r2SCAN predicts that triclinic CeHf7O16 (P-1) has a cutoff MFP giving half of the total lattice thermal conductivity at 300 K by the BTE with the r2SCAN meta-GGA of 31.9 nm and a four-phonon scattering rate of heat-carrying phonons normalized to their total rate at 300 K (Boltzmann equation, r2SCAN functional) of 6.0 %.

Boltzmann equation in r²SCAN gives tetragonal AgIn2AsTe2 (I-4m2) (remark: without scattering by electrons) a lattice thermal conductivity anisotropy ratio κ_max/κ_min at 300 K (BTE, r2SCAN) of 1.74, a minimum over directions of the lattice thermal conductivity κ_l at 300 K from r2SCAN Boltzmann transport of 1.63 W/m·K and a mean phonon thermal conductivity at 300 K calculated with the r2SCAN functional of 2.43 W/m·K.

r²SCAN+rVV10 predicts that monoclinic CaGa2O4 (calcium gallate) (P21) has an average volume per atom of 13.1 A^3/atom. In experiments on CaGa2O4 (P21/c), the volume is 13.29 Å³/atom (diffraction).

r2SCAN gives orthorhombic LaAg4Si2 (Cmmm) a density of 7.78 g/cm^3, a formation energy with respect to competing phases of 37 meV atom⁻¹, an atomization energy per atom of 3.85 eV per atom and a DOS(E_F) of 0.34 per eV per atom.